Calculated properties

Q: What does DFT-r2SCAN give for LaGaWO6 (Pmmn)?
A: The heat of formation is -2.72 eV per atom.

Q: What does DFT-HSE06 give for aluminum orthoborate (C2/c, no. 15)?
A: The calculated direct band gap is 8.35 eV.

Q: What does DFT-r2SCAN give for Al₆Ta₂WO₉ (P321, no. 150)?
A: The ρ is 7.86 g/cc, the energy relative to competing phases is 37 meV per atom, the E_coh per atom is 6.68 eV per atom and the total DOS at the Fermi energy is 0.16 per eV per atom.

Q: What does DFT-r2SCAN give for P₂SeS₄ (I4̄, no. 82)?
A: The calculated direct band gap is 2.02 eV.

Task: estimate the DFT-r2SCAN result for Cu3Au-type Mn₃Ge(110) surface.
Answer: work function φ 4.01 eV

Q: What does DFT-r2SCAN give for MnCo₂Ir (P4/mmm, no. 123)?
A: The net spin moment is 2.17 μB/atom.

Task: estimate the r2SCAN+U result for manganese difluoride (R3̄m, no. 166).
Answer: atomic volume 14.3 A^3/atom
Experimentally, MnF2 (P42/mnm) has a volume of 13.11 Å³/atom (diffraction).

Q: What does r2SCAN+rVV10 give for arsenic pentafluoride(101̄2) surface (P6₃/mmc, no. 194)?
A: The E_surf is 0.13 J/m2.

Q: What does r2SCAN+rVV10 give for LaHf₃As₄ (Pbam, no. 55)?
A: The net spin moment is 0.00 μB/atom.

Q: What does r2SCAN+rVV10 give for Ge₅Se₄S (Pnma, no. 62)?
A: The calculated direct band gap is 1.08 eV.

Task: estimate the r2SCAN+rVV10 result for the (118) surface of In2Ge2Te (I41/amd).
Answer: work function φ 4.44 eV

Q: What does DFT-r2SCAN give for the (331) surface of ScPdBe2 (Fm-3m)?
A: The work function φ is 3.03 eV.

Task: estimate the r2SCAN+rVV10 result for Cs2MnGaO4(OH)4 (P1) (no spin).
Answer: heat of formation -1.53 eV per atom

Q: What does DFT-HSE06 give for InGaSeS (R3m, no. 160)?
A: The calculated bandgap energy is 1.69 eV.

Task: estimate the DFT-r2SCAN result for GaSi₃ (Pmma, no. 51).
Answer: ρ 3.27 g/cc, energy relative to competing phases 107 meV per atom, E_coh per atom 4.10 eV per atom and total DOS at the Fermi energy 0.10 per eV per atom

Task: estimate the DFT-r2SCAN result for YCu₃O₆ (I4₁/a, no. 88).
Answer: net spin moment 0.00 μB/atom